{"formula": "Ti2NbVO8", "sg": "P2/m", "xc": "AM05", "total magnetic moment per atom [μB per atom]": 0.16}
{"formula": "NdMgPO", "sg": "R-3m", "case": "+1.6% biaxial strain in the (11-20) plane", "xc": "PBEsol", "atomic volume [Å³/atom]": 18.6}
{"formula": "cubic Pd6Mg2B", "sg": "Fm-3m, no. 225", "xc": "mBEEF", "E_f [eV/atom]": -0.68}
{"formula": "Nb4ZnC2As", "sg": "P-6m2", "xc": "PBEsol", "E_f [eV/atom]": -0.59}
{"formula": "tetragonal NbPt6Sn", "sg": "P4/mmm, no. 123", "xc": "PET-OMat-S (machine-learned potential)", "E_f [eV/atom]": -0.50}
{"formula": "rhombohedral LiFeHfTiO6", "sg": "R3, no. 146", "xc": "LDA", "largest local spin magnetic moment μ_spin [Bohr magnetons]": 3.673}
{"formula": "C2H6O6", "sg": "P21/c", "case": "at 3 GPa", "xc": "HSE06+D3", "calculated lowest direct bandgap [eV]": 5.557}
{"formula": "L12 PdCu3", "sg": "Pm-3m", "experiment": "volume = 12.56 Å³/atom (diffraction)", "xc": "OFR2", "atomic volume [Å³/atom]": 12.2}
{"formula": "cubic Au7Pb", "sg": "Fm-3m, no. 225", "xc": "PBEsol", "C11 [GPa]": 151.5, "C12 [GPa]": 136.9, "C44 [GPa]": 20.19}
{"formula": "MnCo5Tl6", "sg": "Cmmm", "case": "+2% biaxial strain in the (001) plane", "xc": "PBEsol", "total magnetic moment per atom [μB per atom]": 0.64}
{"formula": "triclinic C20H10N2", "sg": "P-1, no. 2", "case": "at p = 4 GPa", "experiment": "C20H10N2 (P-1) at ambient pressure: volume = 10.24 Å³/atom (100 K, diffraction)", "xc": "HSE06+D3", "remark": "doubtful: the cell isn't fully relaxed", "atomic volume [Å³/atom]": 8.6}
{"formula": "cubic TaW2Pt", "sg": "Fm-3m, no. 225", "xc": "r2SCAN", "E_f [eV/atom]": 0.22}
{"formula": "Heusler MnCo2Si", "experiment": "volume = 11.09 Å³/atom (diffraction)", "xc": "r2SCAN", "atomic volume [Å³/atom]": 10.9}
{"formula": "K2Ag2TiS4", "sg": "C222", "case": "C222 order with 100% unlike pairs", "xc": "MACE-MPA-0 (machine-learned potential)", "atomic volume [Å³/atom]": 26.4}
{"formula": "tetragonal Ta8Ru3Zn", "sg": "P4/mmm, no. 123", "xc": "BEEF-vdW", "D(E) averaged from about 0.4 eV below to about 0.4 eV above E_F [states/eV per atom]": 0.779}
{"formula": "Hf8V3CrIr4", "sg": "Pm-3m", "xc": "PBEsol", "D(E) averaged from about 0.4 eV below to about 0.4 eV above E_F [states/eV per atom]": 0.854, "degree of spin polarisation around E_F [%]": -50.40, "largest local spin magnetic moment μ_spin [Bohr magnetons]": 1.523}